First-principles data

Q: What does PET-OMat-S (machine-learned potential) give for Ca3 Cu2 Mg1 (space group P4/mmm, #123)?
A: The average volume per atom is 25 A^3/atom.

Measurements on TaSe2 (P63/mmc) at ambient pressure find a volume of 21.67 Å³/atom (diffraction).
Task: estimate the r²SCAN+D3(BJ) result for 3R-tantalum(IV) selenide (under 4 GPa).
Answer: average volume per atom 20 A^3/atom

As measured, unstrained Au3 Cu1 (Pm-3m) has a volume of 15.76 Å³/atom (diffraction).
Task: estimate the EAM (force field) result for Au3 Cu1 (space group I4/mmm, #139) (-1.2% isotropic strain within the (100) plane).
Answer: average volume per atom 15 A^3/atom

Task: estimate the PET-OMAD-S (machine-learned potential) result for As1 B1 Ga1 Sb1 (space group Pmm2, #25).
Answer: average volume per atom 20 A^3/atom